GLLB-SC predicts that ordered ZnSe$_{0.5}$Te$_{0.5}$ [P3m1] (-3.6% uniaxial deformation along [0001]) has a calculated min. direct gap of 1.260 eV. In experiments on unstrained ZnSe0.5Te0.5 (alloy, F-43m), the band gap is 2.3 eV.
GGA-PBE gives CoPtPd$_2$Si$_4$ [Pm] (+1.5% [001] uniaxial strain, lateral dimensions fixed) a D(E) averaged from about 0.2 eV below to about 0.2 eV above E$_F$ of 0.279 states/eV per atom, an E$_{strain}$ of 2.563 meV per atom and a stress along the uniaxial loading direction (positive for tension) of 3.781 GPa.
DFT-LDA predicts that SrTiO3 [R3m] has a calculated min. direct gap of 2.222 eV. In experiments on SrTiO3 (cubic perovskite), the smallest direct gap is 3.75 eV (Γ-Γ).
PBE+D3(BJ) predicts that YCl [R$\bar{3}$m] has a ρ of 3.772 g/cm³, a mean distance to the closest neighbouring atom of 2.760 angstrom, a unit-cell parameter a of 3.683 angstrom, a cell length c of 27.96 angstrom and an average nearest-neighbor distance at the 3-coordinate Y site of 2.760 angstrom.
rev-vdW-DF2 predicts that GeGa2Te4 [R-3m] has a unit-cell parameter a of 4.092 angstrom, a cell length c of 39.39 angstrom, a ρ of 6.299 g/cm³, a mean distance to the closest neighbouring atom of 2.815 angstrom, a shortest Ge nearest-neighbour distance of 2.915 angstrom and a d$_{max}$ from Ge to its first coordination shell of 2.915 angstrom.
GGA-PBE gives rhombohedral Al2GaInO6 [R3] (-1% biaxial strain in the (10-10) plane) an E$_{strain}$ of 2.395 meV per atom and a mean in-plane normal stress in the tension-positive convention of -3.524 GPa.
r2SCAN meta-GGA predicts that W$_2$Si$_3$C$_5$ [I$\bar{4}$m2] (biaxially strained by -1% in the (001) plane) (remark: doubtful: the average over energy may be far from the value at the Fermi level itself, and can even change the other way) has a D(E) averaged from about 0.2 eV below to about 0.2 eV above E$_F$ of 0.324 states/eV per atom.
HSE06 hybrid DFT gives a 2D slab of GaGe$_2$SbS$_5$ (remark: doubtful) an ionisation energy of 5.25 eV.
GW (G₀W₀@PBE) predicts that KO$_3$Cl [R3m] has a calculated min. direct gap of 8.810 eV. As measured, KO3Cl (P21/m) has a band gap of 8.0 eV (reflection and photoemission yield spectra).
HSEsol predicts that SbBN$_2$ [P$\bar{6}$m2] has a calculated band gap of 0.00 eV.
MACE-MPA-0 (machine-learned potential) predicts that Ca$_2$TiSnO$_6$ [I4/m] has a lowest ω$_{opt}$(Γ) (< 0 if imaginary) of -143.9 1/cm.
EAM (force field) predicts that Fe$_3$Ni [Pm$\bar{3}$m] has a V/N of 11.6 A^3/atom.
GGA-PBE gives hcp Tm [P6$_3$/mmc] (-3% uniaxial deformation along [11$\bar{2}$0]) an average band velocity magnitude at E$_F$ of 0.343 10⁵ m/s, a spin polarization near E$_F$ of -91.55 % and a maximum local spin moment of 1.212 μB. Experimentally, unstrained Tm (hexagonal, P63/mmc) has an ordered moment of 7 μB (for Tm, neutron diffraction).
DFT-LDA predicts that In$_2$NP [P$\bar{6}$m2] has an E$_{form}$ of 0.64 eV atom⁻¹.
vdW-DF-C09 predicts that Na$_2$H$_2$OSe [Pm] has a V/N of 15.6 A^3/atom.
GGA-PBE predicts that Sc2Ge2Se5 [P-3m1] has a hole eff. mass (directional harmonic avg.) of 0.748 m₀.